Calculated properties

Q: What does LAK give for α-B6O ((0001) in-plane biaxial strain of -3%, no out-of-plane cell relaxation)?
A: The strain energy is 33.42 meV/atom and the average in-plane normal stress (+ tensile, − compressive) is -25.04 GPa.

Q: What does PET-OMAD-S (machine-learned potential) give for BeLiSb [P4/nmm] (remark: without LO-TO splitting)?
A: The ω_max(Γ) is 489 cm-1.

Task: estimate the PBEsol result for Ni2LiSi [Fm-3m].
Answer: volume 10 Å³ per atom

Task: estimate the LDA result for hexagonal La2O3 [P-3m1] (under uniaxial strain of -3.6% in the [0001] direction).
Answer: computed lowest direct bandgap 3.821 eV
Experiment gives La2O3 (C-form, Ia-3) an optical gap of 5.6 eV (film, onset of strong absorption, UV absorption edge).

Task: estimate the PET-OMAD-S (machine-learned potential) result for PdAuSn [I4/mmm].
Answer: C44 25.41 GPa, Poisson's ratio from the Hill-averaged bulk and shear moduli 0.383, polycrystalline longitudinal sound velocity 3.539 km/s, transverse elastic wave velocity in the polycrystal 1.540 km/s and Debye temperature from elastic wave velocities 196.0 K

Q: What does revTPSS give for SnPd2Sc [Fm-3m] (lattice fixed to that of YPd2Sn)?
A: The computed band gap is 0.0 eV.
As measured, unstrained SnPd2Sc (Fm-3m) has a band gap of 0 eV (a metal, no gap).

Q: What does MEAM (force field) give for Al3Pt2 [P-3m1] ((0001) plane strained biaxially by +1.5%)?
A: The volume is 17 Å³ per atom.

Q: What does PBEsol give for Al2CuNi [P4/mmm]?
A: The density of states within about 0.2 eV of the Fermi energy is 0.223 states/eV per atom, the avg. Fermi velocity vF is 9.280 10⁵ m/s, the G_Hill is 69.00 GPa, the Young's modulus E in the Hill approximation is 179.9 GPa, the C11 is 200.4 GPa and the C12 is 129.6 GPa.

Q: What does PBEsol give for Sc3AlC [Pm-3m] (on the lattice of Ti3AlC) (remark: doubtful)?
A: The density of states within about 0.2 eV of the Fermi energy is 0.265 states/eV per atom.

Task: estimate the LDA result for sinoite (Si2N2O) (at p = 4 GPa).
Answer: CBM effective mass 0.49 mₑ

Q: What does r2SCAN+SOC give for Hf2TaWN2 [P4mm]?
A: The density of states within about 0.2 eV of the Fermi energy is 0.767 states/eV per atom.

Q: What does r²SCAN give for B2 RuAl [Pm-3m]?
A: The volume is 13 Å³ per atom.
Measurements on it find a volume of 13.39 Å³/atom (diffraction).